Measurements on unstrained PbZrO3 (Pbam) find a volume of 14.25 Å³/atom (300 K, diffraction). According to SevenNet-0+D3(BJ) (machine-learned potential), tetragonal PbZrO3 in P4mm, #99 ((100) in-plane biaxial strain of +2.4%) has an atomic volume of 15.4 Å^3/atom.
At the DFT-PBEsol level, tetragonal WGeSi in I4mm, #107 (at p = 12 GPa) shows an electronic DOS in a window of about ±0.2 eV centered on the Fermi energy of 0.131 states/eV per atom.
According to PW91, orthorhombic Si2GeSn in Pmma, #51 has an electronic DOS in a window of about ±0.2 eV centered on the Fermi energy of 0.109 states/eV per atom.
According to DFT-PBE, Sr3SnTi2O9 in P4/mmm has an atomic volume of 12.8 Å^3/atom.
According to DFT (r2SCAN), orthorhombic Fe2Bi2Pb4O13 in Imm2, #44 has a net spin moment of 0.38 Bohr magnetons per atom.
At the PET-OMAD-S+D3(BJ) (machine-learned potential) level, rhombohedral Li2TiMoO6 in R3, #146 ((11-20) in-plane biaxial strain of +3%) shows an atomic volume of 10.1 Å^3/atom.
At the DFT (r2SCAN) level, monoclinic In3AlB2P6 in Cm, #8 (at p = 2.5 GPa) shows a computed Eg of 0.23 eV.
Experimentally, ZrSiO4 (phase not stated) has a formation enthalpy of -2022.1 kJ/mol (298 K). At the DFT (LDA) level, tetragonal ZrSiO4 in I-4m2, #119 shows a heat of formation of -3.25 eV atom⁻¹.